DFT-LDA run on anatase TiO2 (space group I41/amd), (001) plane strained biaxially by +3% finished: calculated band gap = 1.80 eV; vs observed: unstrained TiO2 (anatase, I41/amd): band gap 3.23 eV
HSE06@PBE run on ZnAl6SnN8 (space group Pm), -3% uniaxial strain along [010] finished: calculated band gap = 3.46 eV
GGA-PBE run on Cu2 Si4 Ta1 Y1 (space group P4mm), (110) plane strained biaxially by +0.8% finished: calculated band gap = 0.00 eV
PBEsol+D3(BJ) run on Al1 In3 N4 (space group Pm), (001) plane strained biaxially by +1.5% finished: calculated band gap = 0.42 eV
GGA-PBEsol run on MgSiO3 (space group C2/m), +3% biaxial strain in the (100) plane finished: calculated band gap = 4.30 eV; vs observed: unstrained MgSiO3 (enstatite, Pbca): band gap 8.8 eV (300 K, normal-incidence specular reflectance)
HSE06@PBE run on Mo1 O12 Te3 (space group R-3) finished: calculated band gap = 3.22 eV
optB88-vdW run on Mo3 Re1 S5 Se3 (space group P3m1), ε_[11-20] = +2.4%, uniaxial finished: calculated band gap = 0.00 eV
MS2 run on Al2 Mg1 O6 Zr1 (space group R32), at a pressure of 3 GPa finished: calculated band gap = 4.06 eV
r²SCAN run on MnGa4 (space group Im-3m), +2.4% biaxial strain in the (001) plane finished: calculated band gap = 0.00 eV; vs observed: unstrained MnGa4 (Im-3m): band gap 0 eV (a metal, no gap)
GW (G0W0 from PBE) run on Nb1 O5 Ta1 (space group Pm), ε_[100] = -0.75%, uniaxial finished: calculated band gap = 2.93 eV
HSE06@PBE run on Ga1 In1 O3 (space group R-3), (0001) plane strained biaxially by -2.4% finished: calculated band gap = 3.52 eV; vs observed: unstrained Ga1 In1 O3 (β-Ga2O3 type, C2/m): band gap 3.3 eV (approximate)
GGA-PBE run on Ga3As2Sb (space group Imm2), on the lattice of In3As2Sb finished: calculated band gap = 0.00 eV
HSE06@PBE run on Ba3SrTe4 (space group Pm-3m), +2% uniaxial strain along [110] finished: calculated band gap = 2.14 eV
GGA-PBE run on N4 Nb1 Ta1 Zr2 (space group P-6m2), +1.5% biaxial strain in (11-20), no Poisson relaxation finished: calculated band gap = 0.00 eV
PW91 run on TaNb4P5 (space group P-6m2) finished: calculated band gap = 0.00 eV
PBE+D3 run on Sb2Se3 (space group C2/m) finished: calculated band gap = 0.16 eV; vs observed: Sb2Se3 (phase not stated): band gap 1.2 eV (direct, approximate)